Simulation summary

Zr2Cd3 (No. 129) by r2SCAN+SOC -> volume 21.4 Å³/atom
Na2LiSbSe4 (I-4) by DFT-r2SCAN -> volume 27.7 Å³/atom
KTlGeCl6 (No. 216) by vdW-DF -> volume 27.8 Å³/atom
rutile SnO2 (No. 136), (100) in-plane biaxial strain of -3.6% by r2SCAN-L -> volume 11.9 Å³/atom [measured: unstrained SnO2 (P42/mnm): volume = 11.92 Å³/atom (diffraction)]
Rb2TeBr6 (No. 87) by DFT-PBEsol -> volume 34.3 Å³/atom
Ag2Ni3Sn2 (No. 166) by DFT-PBEsol -> volume 15.4 Å³/atom
Ga5Al3N8 (No. 156) by r2SCAN+rVV10 -> volume 11.0 Å³/atom
Tl2O2ClI (No. 25), (001) in-plane biaxial strain of +2.4% by HSE06+D3(BJ) -> volume 23.0 Å³/atom
2H graphite (C), uniaxial strain ε = +1% along [1-100] by rVV10 -> volume 8.9 Å³/atom [measured: unstrained C (P63/mmc): volume = 8.82 Å³/atom (diffraction)]
BaMgPt2Zn (No. 119) by DFT-HSE06 -> volume 21.9 Å³/atom
Be5Se2Te3 (No. 119), pressure: 6 GPa by GFN1-xTB (tight binding) -> volume 18.6 Å³/atom
Sn3PbTe4 (No. 221) by DFT-PBEsol -> volume 31.6 Å³/atom
PdIn (No. 221), (111) in-plane biaxial strain of -1% by DFT-HSE06 -> volume 17.3 Å³/atom
ScPdNi4 (No. 216) by AM05 -> volume 12.4 Å³/atom
PbCdS2 (No. 38) by rev-vdW-DF2 -> volume 23.8 Å³/atom
WTi3CN (No. 38) by DFT-r2SCAN -> volume 12.5 Å³/atom
Y6Ge3Se2S (No. 12), (001) in-plane biaxial strain of +0.75% by DFT-HSE06 -> volume 24.8 Å³/atom
ZrV2C2 (Immm) by SevenNet-l3i5 (machine-learned potential) -> volume 12.4 Å³/atom
CuInGeS4 (No. 82) by optB88-vdW -> volume 22.8 Å³/atom
HgZnS2 (No. 33), (001) in-plane biaxial strain of +1% by optB88-vdW -> volume 23.7 Å³/atom
AuInTe2 (No. 1), (001) in-plane biaxial strain of -1.6% by MS0 -> volume 31.7 Å³/atom
Mg3Hf3NiPd5 (No. 35) by DFT-HSE06 -> volume 17.2 Å³/atom
TaZrCN (No. 186) by DFT-PBEsol -> volume 11.6 Å³/atom
Mg2Zn3Se3Te2 (No. 160) by DFT-HSE06 -> volume 26.9 Å³/atom
BaMgAuAg (No. 160) by HSEsol -> volume 27.2 Å³/atom
Zr5Mo (No. 12), (001) in-plane biaxial strain of +2.4% by DFT-PBEsol -> volume 21.3 Å³/atom
La2S3 (No. 15) by optB88-vdW -> volume 31.3 Å³/atom [measured: La2S3 (Pnma): volume = 25.78 Å³/atom (diffraction)]
MoCu3 (No. 47) by DFT-HSE06 -> volume 12.9 Å³/atom
SrScSn (No. 129) by DFT-PBEsol -> volume 30.5 Å³/atom
CaO2 (C2/c), +2% uniaxial strain along [010] by PET-MAD-S 1.6 (machine-learned potential) -> volume 12.4 Å³/atom
KRb2P (No. 225) by DFT-HSE06 -> volume 35.3 Å³/atom
Zn2Hg4TeSe5 (No. 8) by DFT-r2SCAN -> volume 28.0 Å³/atom